B2 NiSi (Pm-3m) / BLYP / calculated band-gap energy: 0.0 eV [expt.: NiSi (Pnma): band gap = 0 eV (a metal, no gap)]
cubic CsPbBr3 (Pm-3m) / PBE+D3(BJ) / lowest optical-branch frequency at the BZ center (negative for an imaginary mode): 10.29 cm-1
Cu7Al2Ga2 (P-6m2) / MACE-MPA-0 (machine-learned potential) / c44: 24.45 GPa
Li6SiMoO8 (Pm), +3% (001) biaxial strain / PBE0@PBE / calculated E_g^dir: 5.450 eV